First-principles data

DFT (PBE) gives a NaC(110) slab (I41/acd) (4.7 Å film) (remark: doubtful: it includes the strain energy of another functional's geometry) a specific surface energy of 0.38 J/m2.

DFT (PBEsol) predicts that a TiVGe2Si2(110) slab (F222) (4.1 Å film) has an electronic DOS in a window of about ±0.2 eV centered on the Fermi energy of 0.521 states/eV per atom.

r2SCAN meta-GGA gives B substituting for C (site 2 of 2) in HfTa2C3 (Immm) (16.7% B) an a-axis lattice constant of 3.209 Å, a unit cell dimension b of 4.538 Å, a c lattice constant of 9.625 Å, a mean dopant–neighbour distance over the 6 closest atoms of 2.284 Å and a change in cell volume per atom of 1.496 %.

Measurements on Mg0.5Zn0.5O (alloy, P63mc) find a band gap of 4.5 eV (film). HSE06@PBE gives an ordered Mg0.5Zn0.5O(10-10) slab (R-3m) (3.5 Å film) a calculated smallest valence-to-conduction band gap at the same k-point of 2.951 eV.

DFT (PBEsol) gives a neutral V_Sn center (site 1 of 2) in SnC (P63mc) (32-atom cell) (remark: doubtful) a total spin moment ms of the cell of 0.333 Bohr magnetons and a largest atomic spin magnetic moment of 0.061 Bohr magnetons.

DFT (PBEsol) gives a N_O center (site 4 of 4) in ordered Rb0.5K0.5NbO3 (Amm2) (8.33% N) a mean dopant–neighbour distance over the 2 closest atoms of 2.009 Å and a change in cell volume per atom of 17.58 %.

DFT (PBEsol) gives a PdNiSi2(100) slab (Pmn21) (6.8 Å film) an avg. NN distance rNN of 2.282 Å, a geometric slab thickness excluding atomic radii of 4.988 Å and a shortest nearest-neighbor distance of 2.210 Å.

DFT (PBEsol) predicts that an InGaNAs(11-20) slab (R3m) (3.6 Å film) has an EA of 3.95 eV.

r2SCAN meta-GGA predicts that a FeMnSSe(11-20) slab (R3m) (7.0 Å film) has an electronic DOS in a window of about ±0.2 eV centered on the Fermi energy of 0.499 states/eV per atom, an electron spin polarization in an energy window around EF of 32.76 % and a largest atomic spin magnetic moment of 3.677 Bohr magnetons.

Experiment gives undoped SiO2 (quartz, P3121) a band gap of 9.0 eV (approximate). DFT (PBEsol) gives a N_O center in low quartz (SiO2) (1 in 18) a calculated maximum bandgap in the neighbourhood of the Fermi energy of 4.069 eV and a calculated gap between the highest occupied and lowest unoccupied levels of 0.793 eV.

r2SCAN meta-GGA predicts that Ge2BiSbTe5 (Cm) (remark: doubtful: the k-points may have missed a band edge, or a crossing of bands) has a calculated smallest valence-to-conduction band gap at the same k-point of 0.262 eV.

DFT (PBEsol) predicts that a neutral P_i center in zinc blende InP (F-43m) (32-atom cell, In-rich) has a formation energy E_f of 3.55 eV.

DFT (PBEsol) predicts that B substituting for C in Si3C (R-3m) (1 in 8) (remark: doubtful) has an energy of substitution of -0.86 eV.

In experiments on the (110) surface of InSb (F-43m), the electron affinity is 4.59 eV (single crystal, (110) face, photoelectric threshold minus gap). DFT (PBEsol) predicts that an InSb-I(110) slab (4.7 Å film) has an EA of 3.59 eV.

Measurements on ZrO2 (tetragonal, P42/nmc) find a mean surface energy of 0.9 J/m² (nanostructure, surface enthalpy, nanocrystalline samples, area from XRD crystallite size, oxide melt solution calorimetry). DFT (PBEsol) predicts that the (101) surface of ZrO2 (P42/nmc) (5.9 Å film) has a specific surface energy of 1.12 J/m2.

SevenNet-l3i5+D3(BJ) (machine-learned potential) gives ordered HfSe1.5S0.5 (P-3m1) a C44 of 12.59 GPa, an ω_max(Γ) of the simulation cell of 303.4 cm-1 and a ΔE_mix vs. P-3m1 HfS2 and P-3m1 HfSe2 of 5.437 meV atom⁻¹.

DFT-LDA predicts that CdZn5S6 (P3m1) has a calculated maximum bandgap in the neighbourhood of the Fermi energy of 1.690 eV and a calculated gap between the highest occupied and lowest unoccupied levels of 1.690 eV.

DFT (PBEsol) gives the (100) surface of ZrTiO4 (I-4m2) (3.9 Å film) a valence band maximum below the vacuum level of 7.25 eV.

DFT (PBE) gives a L12 Fe3Ni(111) slab (Pm-3m) (6.2 Å film) an electronic DOS in a window of about ±0.2 eV centered on the Fermi energy of 1.300 states/eV per atom, an electron spin polarization in an energy window around EF of -65.30 % and a largest atomic spin magnetic moment of 2.724 Bohr magnetons.

revPBE gives a MoPb2(0001) slab (P6422) (5.0 Å film) an E_vac − EF of 3.38 eV.

DFT (PBE) gives a LiMg2(10-10) slab (P-3m1) (10.9 Å film) (remark: doubtful: it includes the strain energy of another functional's geometry) a specific surface energy of 0.68 J/m2.

LAK predicts that NiCuAl3 (P3m1) has an electronic DOS in a window of about ±0.4 eV centered on the Fermi energy of 0.199 states/eV per atom.

DFT (PBEsol) gives the (010) surface of MgFeF4 (Cmmm) (10.3 Å film) an avg. NN distance rNN of 1.974 Å, a geometric slab thickness excluding atomic radii of 9.620 Å and a shortest nearest-neighbor distance of 1.909 Å.

DFT (PBEsol) predicts that Li2Sn5 (P4/mbm) (remark: doubtful) has an electronic DOS in a window of about ±0.4 eV centered on the Fermi energy of 0.332 states/eV per atom.

Experimentally, BiSbSe2Te (tetradymite solid solution, R-3m) has a band gap of 0.3 eV (77 K, scanning tunneling spectroscopy). PBE0@PBE gives BiSbSe2Te (C2/m) a calculated band gap of 1.11 eV.

When Si (Fd-3m) is measured, the surface energy is 1.24 J/m² (single crystal, solid-vapour). SCC-DFTB (tight binding) predicts that a β-tin Si(001) slab (I41/amd) (4.6 Å film) (remark: doubtful) has a specific surface energy of 0.81 J/m2.

r2SCAN+rVV10 predicts that TaMoS4 (P-6m2) (under +1% of biaxial strain in the (0001) plane) has an electronic DOS in a window of about ±0.4 eV centered on the Fermi energy of 0.320 states/eV per atom.

PBE+D3(BJ) gives the (100) surface of GaAlN2 (Pmn21) (9.4 Å film) an EA of 3.42 eV.

PBE+D3(BJ) gives a sheet of InS (P63/mmc) (1 layer) an EA of 4.56 eV.

rVV10 gives a sheet of MnFePBr (Pmm2) (2 layers) a cleaving energy of 0.55 J/m2.

Measurements on CdGa2Se4 (I-4) find a volume of 25.28 Å³/atom (diffraction). DFT (PBEsol) predicts that CdGa2Se4 (C2) has an average volume per atom of 25.3 Å³ per atom.

DFT (PBE) predicts that a delafossite LaCuO2(11-20) slab (3.8 Å film) has a valence band maximum below the vacuum level of 4.06 eV.